Calculated properties

We ran GGA-PBEsol on the ruthenium palladium nickel germanide RuPd2NiGe2 (P-4m2) (+0.5% strain applied along the [001] axis) and found that its V/N is 14.1 Å^3/atom. We ran r²SCAN+rVV10 on GaPSiTe (P3m1) and found that its V/N is 25.0 Å^3/atom. We ran GGA-PBEsol on LiCa4B3N6 (Im-3m) and found that its V/N is 12.5 Å^3/atom. Experiment gives LiCa4B3N6 (Im-3m) a volume of 12.86 Å³/atom (diffraction). When the niobium tungsten carbide Nb2WC2 (R3m) is calculated with r²SCAN, the V/N is 12.4 Å^3/atom. When MAX-phase Ti2AlN (+2% strain applied along the [1-100] axis) is calculated with GGA-PBEsol, the V/N is 13.0 Å^3/atom. We ran r²SCAN+rVV10 on FeRuGa6 (Pmn21) and found that its V/N is 16.4 Å^3/atom. We ran GGA-PBEsol on intermetallic Cu5Sn (F-43m) and found that its V/N is 13.2 Å^3/atom. We ran r²SCAN+rVV10 on intermetallic CoNiRu4 (P4/mmm) and found that its V/N is 12.4 Å^3/atom. We ran r²SCAN on ordered LaPtSb0.5As0.5 (C2/m) and found that its V/N is 24.0 Å^3/atom. When ordered Rb0.5Na0.5Mg0.25Zn0.75As (Fmm2) is calculated with r²SCAN, the V/N is 25.2 Å^3/atom. When Rb2Cs2OBr2 (I4/mmm) is calculated with BLYP+D3, the V/N is 42.0 Å^3/atom. We ran r²SCAN on intermetallic Sc4Au4Cu3Ag (I4mm) and found that its V/N is 17.1 Å^3/atom. We ran r²SCAN on quaternary Heusler MnCoNiSn (F-43m) (+0.5% biaxial strain in the (001) plane) and found that its V/N is 13.8 Å^3/atom. When the manganese gallium fluoride MnGaF6 (R-3) is calculated with CHGNet 0.3.0 (machine-learned potential), the V/N is 12.7 Å^3/atom. When ordered KNaS0.5Se0.5 (P4mm) is calculated with HSE, the V/N is 27.5 Å^3/atom. When AgAlSiSe4 (I-4) is calculated with GGA-PBEsol, the V/N is 23.7 Å^3/atom. When B5N2SbPAs (Cm) is calculated with BEEF-vdW, the V/N is 10.8 Å^3/atom. We ran r²SCAN on Rb2HfCl2I4 (C2/m) and found that its V/N is 38.6 Å^3/atom. We ran MS2 on the tantalum oxide Ta2O5 (C2/m) (under 6 GPa pressure) and found that its V/N is 13.1 Å^3/atom. In the lab, Ta2O5 (Pmmm) at ambient pressure shows a volume of 12.73 Å³/atom (diffraction). We ran GGA-PBEsol on Ba3Y4O9 (R3) and found that its V/N is 16.7 Å^3/atom. When Zr3InN (Pm-3m) is calculated with HSE, the V/N is 18.1 Å^3/atom. When LaZn3Si (I4mm) is calculated with HSE, the V/N is 19.1 Å^3/atom. We ran r²SCAN on Ga3P2Sb (Imm2) and found that its V/N is 22.8 Å^3/atom. We ran MS1 on B8 AlAs and found that its V/N is 18.1 Å^3/atom. When AlAs (F-43m) is measured, the volume is 22.67 Å³/atom (diffraction). When ordered In0.25Ga0.75Sb (Cm) is calculated with HISS, the V/N is 29.8 Å^3/atom. When the cesium indium bromide CsInBr2 (R-3m) is calculated with CHGNet 0.3.0 (machine-learned potential), the V/N is 43.7 Å^3/atom. We ran vdW-DF3-opt2 on GeP2 (Pa-3) (under 16 GPa pressure) and found that its V/N is 15.4 Å^3/atom. When the aluminum selenide Al2Se3 (R-3c) is calculated with GGA-PBEsol, the V/N is 20.3 Å^3/atom. In experiments on Al2Se3 (Cc), the volume is 24.63 Å³/atom (diffraction). When intermetallic Mg2YPd2 (I4/mmm) is calculated with AM05, the V/N is 19.8 Å^3/atom. We ran r²SCAN on BaPbGa2Al2Se8 (P422) and found that its V/N is 27.9 Å^3/atom. We ran r²SCAN on intermetallic NbW3 (Immm) and found that its V/N is 16.4 Å^3/atom. We ran GGA-PBEsol on CaTiF6 (Fm-3m) (-1% uniaxial strain along [110]) and found that its V/N is 17.4 Å^3/atom. As measured, unstrained CaTiF6 (R-3m) has a volume of 16.99 Å³/atom (diffraction).